First-principles data

Q: What does r2SCAN give for the (100) facet of KMoPO5Cl (P4/nmm, No. 129) (6.4 Å thick)?
A: The total magnetic moment per atom is 0.1 μ_B/atom.

Task: estimate the r2SCAN result for Ag_Mg (10-fold site) in SrMg5Zn2 (Immm, No. 71) (1 of 15 replaced).
Answer: mean density of states in a window of roughly ±0.4 eV centred on E_F 0.452 states/eV per atom

Task: estimate the r²SCAN+rVV10 result for LaBiO2IBr (Imm2, No. 44).
Answer: harmonic mean of the directional hole effective masses 1.330 m_e and median energy of optical excitations 6.214 eV

Task: estimate the HSE06 result for YAgSi (Pnma, No. 62).
Answer: mean density of states in a window of roughly ±0.4 eV centred on E_F 0.136 states/eV per atom

Task: estimate the HISS result for L12 Ni3Al.
Answer: mean density of states in a window of roughly ±0.4 eV centred on E_F 0.213 states/eV per atom, spin polarization near E_F 10.96 % and largest on-site spin moment 0.542 Bohr magnetons
When it is measured, the ordered moment is 0.075 μB (cubic Cu3Au type (L1_2), for Ni, magnetisation).

Task: estimate the r2SCAN result for the (010) facet of ordered Mg0.5Cd0.5S (Pmmn, No. 59) (10.6 Å thick).
Answer: surface formation energy 0.4 J m⁻²

Q: What does LDA give for Se_N (site 2 of 2) in beta-NaFeO2-type MgSiN2 (dopant: Se, 12.5%)?
A: The total spin magnetic moment of the cell is 0.955 Bohr magnetons and the largest on-site spin moment is 0.073 Bohr magnetons.

Q: What does PBEsol give for Sr2Pd4CuGe3 (C222, No. 21)?
A: The mean density of states in a window of roughly ±0.4 eV centred on E_F is 0.523 states/eV per atom.

Task: estimate the PET-MAD-S 1.6 (machine-learned potential) result for neutral N_i in Ti4CuSe8 (I-4m2, No. 119) (pure-element reservoirs, 26-atom supercell).
Answer: formation energy 0.8 eV

Q: What does r2SCAN give for K2H2SeS (P1)?
A: The atomic volume is 34 Å3/atom.

Task: estimate the PET-OMAD-S (machine-learned potential) result for Hf3WC4 (C2/m, No. 12).
Answer: G_VRH 170.1 GPa, Hill Young's modulus E_H 418.8 GPa, Poisson's ratio (Hill) 0.231, longitudinal sound velocity v_l (polycrystalline) 5.952 km/s, transverse acoustic velocity v_T in polycrystalline form 3.519 km/s and Debye temperature from elastic constants 512.7 K

Q: What does r²SCAN+rVV10 give for the (11-20) surface of BaIrNiZn (R3m) (4.3 Å film)?
A: The vacuum work function is 3.5 eV.

Task: estimate the DSH result for neutral Vac_O (6-fold site) in Na6S2O9 (I4/mmm, No. 139) (supercell of 34 atoms).
Answer: calculated ε(lowest unoccupied) − ε(highest occupied) 4.162 eV

Task: estimate the PBEsol result for AuCu2In4 (C2/m).
Answer: calculated band gap E_g 0.0 eV

Q: What does r2SCAN give for the (100) facet of YNbSi (P4/nmm, No. 129) (9.9 Å thick)?
A: The vacuum work function is 3.7 eV.

Task: estimate the PBEsol result for Pt2PdGe (Fmmm, No. 69).
Answer: mean density of states in a window of roughly ±0.4 eV centred on E_F 0.344 states/eV per atom